Simulation summary

## CrPd4 (I4/m)
MACE-MPA-0 (machine-learned potential) results
remark: not the ground state
bulk modulus: 150 GPa

## Pd7In3 (C2/m)
MACE-MPA-0 (machine-learned potential) results
bulk modulus: 124 GPa

## Ti4NiGe3 (I4/mcm)
DFT-PBEsol results
bulk modulus: 152 GPa

## Ba4PtP (C2/c)
PET-OMAD-S (machine-learned potential) results
bulk modulus: 19 GPa

## CdHg4Se3S2 (P1)
PET-OMAD-S (machine-learned potential) results
bulk modulus: 53 GPa

## Nb3AsP2 (Fdd2)
MACE-MPA-0 (machine-learned potential) results
bulk modulus: 203 GPa

## LaHfSbO6 (P312)
DFT-PBEsol results
bulk modulus: 138 GPa

## Ba2Mg2PbGe (Imma)
DFT-r2SCAN results
bulk modulus: 32 GPa

## BaTiP2O8 (P-3)
SevenNet-l3i5 (machine-learned potential) results
bulk modulus: 41 GPa

## CuBSSe (I212121)
DFT-HSE06 results
bulk modulus: 103 GPa

## Zr2TiNb2N5 (I4mm)
SevenNet-0 (machine-learned potential) results
bulk modulus: 297 GPa

## Cs2HgSnTe4 (I-42m)
DFT-PBEsol results
bulk modulus: 16 GPa

## NbPtCu (P-6m2)
DFT-PBEsol results
bulk modulus: 232 GPa

## Al2TaNbO8 (P2)
DFT-PBEsol results
bulk modulus: 216 GPa

## BaSrZnP2 (Cmc21)
DFT-PBEsol results
bulk modulus: 49 GPa

## VTaNbC3 (P3m1)
PET-OMat-S (machine-learned potential) results
bulk modulus: 292 GPa

## LiLuS2 (I41/amd)
optB88-vdW results
bulk modulus: 61 GPa

## hexagonal tantalum diboride
MACE-MPA-0 (machine-learned potential) results
bulk modulus: 240 GPa
measured: bulk modulus = 336.3 GPa (AlB2-type hexagonal, powder, equation of state from high-pressure X-ray diffraction)

## Ca2MgS3 (P-3m1)
PET-OMat-S (machine-learned potential) results
bulk modulus: 62 GPa

## Hf2Ti3Ge4 (P21/c)
DFT-PBEsol results
bulk modulus: 148 GPa

## Ba3LaO4 (I4/mmm)
DFT-PBEsol results
bulk modulus: 89 GPa

## B2 LaIn
DFT-PBEsol results
bulk modulus: 54 GPa

## LaScHfPt2 (I-4m2)
DFT-PBEsol results
bulk modulus: 118 GPa

## RhCu2In (I-4m2)
MACE-MPA-0 (machine-learned potential) results
bulk modulus: 127 GPa